Task: estimate the vdW-DF-cx result for the (010) surface plane of Nb3MoRu [Cmcm] (thickness t = 16.1 Å) (remark: doubtful: it includes the strain energy of another functional's geometry).
Answer: surface energy γ 3.36 J/m2

Q: What does DFT-PBEsol give for V2NbTa2C5 [I4/mmm]?
A: The ΔE_f is -0.56 eV atom⁻¹.

Q: What does r²SCAN+D4 give for CdZn2S3 [Imm2]?
A: The calculated energy band gap is 2.17 eV.

Q: What does DFT-HSE06 give for the (010) surface of Cs2LiSb [Cmcm] (17.5 Å film)?
A: The calculated energy band gap is 0.76 eV.

In the lab, undoped AgAlO2 (Pna21) shows a band gap of 2.83 eV.
Q: What does SCAN0 give for S substituting for O in AgAlO2 [P63/mmc] (1 in 16)?
A: The calculated largest eigenvalue gap in the neighborhood of the Fermi level is 3.690 eV and the calculated gap between the highest occupied and lowest unoccupied levels is 3.690 eV.

Task: estimate the DFT-PBEsol result for the (101) surface plane of Ti4NbGa3 [I4/mcm] (thickness t = 6.7 Å).
Answer: density of states within about 0.2 eV of the Fermi energy 1.185 states/eV per atom, spin polarization P close to the Fermi level -11.27 % and largest local magnetic moment (spin contribution) 0.678 μ_B

Task: estimate the DFT-r2SCAN result for Ge substituting for As (8-fold site) in Ca6As3O2 [Fmmm] (1 in 9).
Answer: density of states within about 0.4 eV of the Fermi energy 0.469 states/eV per atom

Task: estimate the DFT-r2SCAN result for the (010) surface plane of Au3Sb2 [Ibam] (thickness t = 17.0 Å).
Answer: nearest-neighbor distance averaged over all atoms 2.748 Å, z_max − z_min of the slab's atomic positions 14.35 Å and shortest interatomic distance d_min 2.693 Å

Q: What does PET-OMat-S (machine-learned potential) give for CaTi2Ga4 [I4/mmm]?
A: The K_0 is 76 GPa.

Q: What does DFT-r2SCAN give for Sc3ZrPd2 [P4/mmm]?
A: The ΔE_f is -0.61 eV atom⁻¹.

Task: estimate the DFT (LDA) result for the (100) surface plane of LiBaGaP2 [C2/m] (thickness t = 21.6 Å) (remark: doubtful: it includes the strain energy of another functional's geometry).
Answer: surface energy γ 1.00 J/m2

Q: What does DFT (LDA) give for Au5Zn4Al [P4/mmm] (remark: doubtful)?
A: The density of states within about 0.4 eV of the Fermi energy is 0.223 states/eV per atom.

Q: What does DFT-PBEsol give for the (100) surface plane of IrPdGe2 [Pmn21] (thickness t = 3.6 Å)?
A: The surface energy γ is 1.27 J/m2.

Task: estimate the HISS result for the (101) surface plane of CaMg2Cu4 [I4/mcm] (thickness t = 11.1 Å).
Answer: density of states within about 0.2 eV of the Fermi energy 0.319 states/eV per atom

Q: What does rVV10+U give for the (111) surface plane of cesium hexabromouranate(IV) [Fm-3m] (thickness t = 6.4 Å) (remark: doubtful: it includes the strain energy of another functional's geometry)?
A: The surface energy γ is -0.07 J/m2.

Task: estimate the DFT-HSE06 result for the (001) surface plane of TiMo [Pmmn] (thickness t = 8.9 Å).
Answer: work function Φ 4.71 eV

Q: What does DFT-HSE06 give for B24C5As [Cm] (distant pair)?
A: The calculated largest eigenvalue gap in the neighborhood of the Fermi level is 3.022 eV and the calculated gap between the highest occupied and lowest unoccupied levels is 0.000 eV.

Q: What does DFT-PBEsol give for yttrium pyrogermanate [C2/m]?
A: The K_0 is 129 GPa.

Q: What does DFT-PBEsol give for the Ni_Si⁰ defect in Sc3NiGa3Si2 [P31m] (27-atom supercell, elemental reference states)?
A: The E_form is -0.19 eV.

Q: What does PET-MAD-S 1.6 (machine-learned potential) give for the (100) surface of SrRhGa3 [I4mm] (10.8 Å film)?
A: The surface energy γ is 0.96 J/m2.

Q: What does rVV10 give for a 2D sheet of MgPSe3 [R-3] (N = 3 layers)?
A: The EA is 4.16 eV.

Task: estimate the r²SCAN0 result for the Si_Al defect in CsAlSe2 [Ama2] (substitution level 1/8) (remark: doubtful).
Answer: calculated largest eigenvalue gap in the neighborhood of the Fermi level 2.178 eV

Task: estimate the SOGGA result for the (10-10) surface plane of CaScSe2 [R-3m] (thickness t = 5.7 Å).
Answer: density of states within about 0.2 eV of the Fermi energy 0.869 states/eV per atom

Q: What does DFT-r2SCAN give for the Si_Ga defect (site 4 of 4) in Sc2TiGa9 [P4/mmm] (substitution level 1/18)?
A: The a-axis lattice constant is 4.026 Å, the unit-cell edge length c is 12.09 Å, the average distance from the dopant site to its 12 nearest neighbors is 2.824 Å and the ΔV_atom/V_atom is -0.226 %.